At the r2SCAN level, the Na₂US₃(010) surface [C2/m] (17.8 Å thick layer) shows a largest local magnetic moment (spin contribution) of 2.210 Bohr magnetons.

According to HSEsol, a neutral vacant Sb site in LaCu₂Sb₂S₂O₄ [I4/mmm] (44-atom supercell) has a density of states within about 0.4 eV of the Fermi energy of 0.286 states/eV per atom.

At the r2SCAN level, a W atom occupying a Ta lattice site in Ba₃Ta₂O₈ [R3̄m] (1-in-4 replacement) shows a total spin magnetic moment of the cell of 1 Bohr magnetons.

At the BEEF-vdW level, a (110) slab of FeIr₄Zn (about 8 Å thick, with osmium in place of the outermost iron) shows a vacuum work function of 5.50 eV.

At the MACE-MPA-0 (machine-learned potential) level, CoPtCuAl5 [P4mm] shows a VRH shear modulus G of 37.49 GPa, a Hill Young's modulus E_H of 102.5 GPa, a single-crystal elastic constant C11 of 183.8 GPa, a single-crystal elastic constant C12 of 105.7 GPa, a single-crystal elastic constant C13 of 102.9 GPa and a single-crystal elastic constant C33 of 167.2 GPa.

According to r2SCAN, the Ba₂ZnIn(110) surface [Fm3̄m] (5.8 Å thick layer) has a specific surface energy of 0.46 J m⁻².

At the r2SCAN level, an In atom occupying a Zn lattice site in Ta₄ZnC₂P [P6̄m2] (1-in-4 replacement) shows an a-axis length of 3.218 angstrom, a lattice constant c of 12.60 angstrom, an average bond length at the dopant site (6 nearest neighbors) of 2.918 angstrom and a relative change in volume per atom of 1.478 %.

At the HSE06 level, Sr₃P₂ [P3̄m1] shows a theoretical largest energy gap near the Fermi level of 1.179 eV and a theoretical E_LUMO − E_HOMO of 1.179 eV.

At the MACE-MPA-0 (machine-learned potential) level, the (0001) surface of Ir3Rh [P63/mmc] (11.0 Å film) shows a specific surface energy of 2.36 J m⁻².

Measurements on undoped ZnSnO3 (R-3) find an optical gap of 3.7 eV (at an unstated temperature, by optical absorption). At the HSE06 level, a Ti atom occupying a Sn lattice site in ilmenite-type ZnSnO₃ [R3̄] (1-in-8 replacement) shows a theoretical largest energy gap near the Fermi level of 3.687 eV and a theoretical E_LUMO − E_HOMO of 3.687 eV.

At the r²SCAN-L level, Cd₂TaNbO₇ [Cm] shows a median optical transition energy of 7.615 eV.

According to HSE06, a free-standing 2D crystal of AcFBrI has an a-axis length of 4.410 angstrom and a thickness t measured between outermost atomic centres of 4.239 angstrom.

At the r²SCAN-L level, Ba2CaF6 [Immm] (remark: doubtful: it includes the strain energy of another functional's geometry) shows an E_form of -4.02 eV atom⁻¹.

According to r2SCAN, a neutral vacant Nb site in TaNbMo₂C₃ [R3m] (28-atom supercell) has a density of states within about 0.4 eV of the Fermi energy of 0.386 states/eV per atom.

According to r²SCAN+rVV10, W substituting for Sn in 1T-SnSe2 [P-3m1] (1 in 9) has a ΔE_sub of 1.03 eV.

According to GLLB-SC, InSbS₄ [P2/m] has a m_h* (harmonic average over directions) of 0.826 m_e.

At the r2SCAN level, an In atom occupying a Mg lattice site (14-fold site) in Mg₂Au₄AgZn [P4/mmm] (1-in-8 replacement) (remark: doubtful: the k-mesh, or the interpolation on it, may be too coarse) shows an a-axis length of 4.360 angstrom and a lattice constant c of 7.172 angstrom.

According to PET-OMAD-S (machine-learned potential), the (100) surface of TlSe-type InGaSe2 [I4/mcm] (8.1 Å film) has a specific surface energy of 0.14 J m⁻².

According to PET-OMat-S (machine-learned potential), Sr substituting for Ca in CaTaAs2 [R-3m] (1 in 7) has a ΔE_sub of 0.25 eV.

According to BEEF-vdW, a Cu atom occupying a Pt lattice site (next to 4 Co and 8 Fe) in Fe₄CoPt₃ [C2/m] (1-in-12 replacement) has a ΔE_sub of 0.80 eV.

According to LDA, Ta3Cu2 [Fmmm] has a density of states within about 0.4 eV of the Fermi energy of 0.582 states/eV per atom.

According to vdW-DF, a neutral V vacancy in VIrO5 [C2/c] (28-atom cell, from the pure elements) (remark: doubtful: it includes the strain energy of another functional's geometry) has a defect formation energy of 10.13 eV.

At the r²SCAN+D3(BJ) level, SrIrZn₂ [P6₃/mmc] (remark: doubtful: it includes the strain energy of another functional's geometry) shows an E_form of -0.31 eV atom⁻¹.

According to r2SCAN, a neutral vacant Se site (next to 2 Ta and 1 W) in TaWSe₄ [Pmma] (24-atom supercell) (remark: doubtful: the average over energy may be far from the value at the Fermi level itself, and can even change the other way) has a density of states within about 0.4 eV of the Fermi energy of 0.292 states/eV per atom.